{"formula": "TiAl", "sg": "#129", "case": "+3% uniaxial strain along [110], other dimensions held", "xc": "RPBE", "remark": "doubtful", "strain energy [meV/atom]": 6.602}
{"formula": "TaNb7N8", "sg": "#42", "case": "-3% uniaxial strain along [001]", "xc": "PBEsol", "V/N [Å3/atom]": 10}
{"formula": "M-type YTaO4", "xc": "PET-OMAD-S (machine-learned potential)", "G_H [GPa]": 76.53, "Hill-averaged Young's modulus [GPa]": 197.9, "Voigt-Reuss-Hill Poisson ratio ν_VRH": 0.293, "speed of sound (longitudinal, polycrystalline) [km/s]": 5.842, "polycrystalline shear wave velocity [km/s]": 3.163, "elastic Debye temperature θ_D [K]": 458.0, "observed": "YTaO4 (P2/c): Young's modulus 182 GPa (film, nanoindentation)"}
{"formula": "CaMgOS", "sg": "R3m", "xc": "MACE-MPA-0 (machine-learned potential)", "enthalpy of formation [eV atom⁻¹]": -2.2}
{"formula": "W2GeSi3", "sg": "#8", "xc": "PBE", "enthalpy of formation [eV atom⁻¹]": -0.2}
{"formula": "MoReS4", "sg": "P-6m2", "xc": "LDA", "magnetization M [μ_B/atom]": 0.0}
{"formula": "CaH2GeO4", "sg": "#122", "xc": "mBJ", "remark": "doubtful", "hole effective mass (harmonic mean over directions) [m_0]": 4.259}
{"formula": "Mn3PtZn4", "sg": "#65", "xc": "LDA", "magnetization M [μ_B/atom]": 1.1}
{"formula": "Ta2MnB2", "sg": "#127", "xc": "PBE", "magnetization M [μ_B/atom]": 0.1}
{"formula": "Sr2HfTiO6", "sg": "C2/m", "case": "on the lattice of Sr2HfSnO6", "xc": "PBEsol", "remark": "doubtful", "hole effective mass (harmonic mean over directions) [m_0]": 1.680}
{"formula": "BiSeCl", "sg": "Pnma", "case": "at 3 GPa", "xc": "PBE", "remark": "doubtful: the cell's symmetry or starting geometry may have kept it from a lower structure", "V/N [Å3/atom]": 29}
{"formula": "BaCaZr2O6", "sg": "#123", "case": "on the lattice of BaSrZr2O6", "xc": "PBE", "remark": "doubtful", "hole effective mass (harmonic mean over directions) [m_0]": 1.283}
{"formula": "Ba2SnO4", "sg": "#62", "xc": "SevenNet-0 (machine-learned potential)", "enthalpy of formation [eV atom⁻¹]": -2.3}
{"formula": "Tl3Cu5O4", "sg": "Cm", "xc": "PBE+D3(BJ)", "remark": "doubtful: it includes the strain energy of another functional's geometry", "enthalpy of formation [eV atom⁻¹]": -0.4}
{"formula": "AlB5N6", "sg": "#38", "case": "at 6 GPa", "xc": "GFN1-xTB (tight binding)", "conduction-band effective mass [m_0]": 0.62}
{"formula": "B2 FeRh", "xc": "optB88-vdW", "DOS near E_F (about ±0.2 eV) [states/eV per atom]": 1.117, "average Fermi velocity [10⁵ m/s]": 2.873, "spin polarization ratio near the Fermi energy [%]": -75.77, "G_H [GPa]": 72.88, "Hill-averaged Young's modulus [GPa]": 195.3, "elastic stiffness coefficient c11 [GPa]": 260.4, "observed": "Young's modulus 170 GPa (measured Young's modulus)"}
{"formula": "LiAgCuSe2", "sg": "#12", "xc": "LAK", "DOS near E_F (about ±0.2 eV) [states/eV per atom]": 0.253}
{"formula": "zinc-blende ZnSe", "sg": "F-43m", "case": "+2% biaxial strain in the (111) plane", "xc": "GW (G0W0 from PBE)", "calculated minimum vertical band gap [eV]": 1.843, "observed": "unstrained ZnSe (F-43m): band gap 2.8 eV (0 K)"}
{"formula": "Hf4NbC5", "sg": "#166", "xc": "SevenNet-0 (machine-learned potential)", "enthalpy of formation [eV atom⁻¹]": -0.9}
{"formula": "Cs2SnCl3I3", "sg": "#160", "xc": "SevenNet-l3i5 (machine-learned potential)", "remark": "without LO-TO splitting", "ω_max(Γ) [cm-1]": 266}
{"formula": "pyrochlore In2Ge2O7", "case": "+2.4% biaxial strain in the (001) plane", "xc": "PBEsol", "remark": "doubtful", "hole effective mass (harmonic mean over directions) [m_0]": 1.674}
{"formula": "Li3V2SbO6", "sg": "#12", "xc": "r2SCAN", "calculated bandgap energy [eV]": 0.0}
{"formula": "In2SeS", "case": "sheet, +4% uniaxial strain in its plane, at right angles to a shortest lattice vector, other dimensions held", "xc": "PBEsol", "remark": "doubtful", "hole effective mass (harmonic mean over directions) [m_0]": 2.781}
{"formula": "CaHfFe4", "sg": "#187", "case": "spins ferromagnetic", "xc": "PBE", "remark": "doubtful", "spin polarization ratio near the Fermi energy [%]": -25.05}
{"formula": "Ga3AlP4", "sg": "#156", "case": "+2% uniaxial strain along [0001]", "xc": "PBEsol", "conduction-band effective mass [m_0]": 0.29}
{"formula": "NbRu2Ag", "sg": "#225", "xc": "PBEsol", "DOS near E_F (about ±0.2 eV) [states/eV per atom]": 1.307, "average Fermi velocity [10⁵ m/s]": 3.126}
{"formula": "beta-MgCl2", "sg": "P-3m1", "xc": "rev-vdW-DF2", "V/N [Å3/atom]": 22, "observed": "volume 22.68 Å³/atom (diffraction)"}
{"formula": "Bi", "sg": "#229", "xc": "r2SCAN", "DOS near E_F (about ±0.4 eV) [states/eV per atom]": 0.647}
{"formula": "Ga2AlBN2As2", "sg": "#156", "xc": "PBE", "enthalpy of formation [eV atom⁻¹]": -0.2}
{"formula": "SnGe3O8", "sg": "P3m1", "case": "on the lattice of SnSi3O8", "xc": "PBE0@PBE", "calculated bandgap energy [eV]": 5.9}
{"formula": "HgZnTe2", "sg": "#115", "xc": "Stillinger-Weber (force field)", "lowest Γ-point phonon frequency excluding acoustic modes (imaginary reported as negative) [cm-1]": 64.42}
{"formula": "rhombohedral BiFeO3", "case": "+1.2% biaxial strain in the (0001) plane", "xc": "PET-OMat-S (machine-learned potential)", "V/N [Å3/atom]": 13, "observed": "unstrained BiFeO3 (R3c): volume 12.46 Å³/atom (298 K, diffraction)"}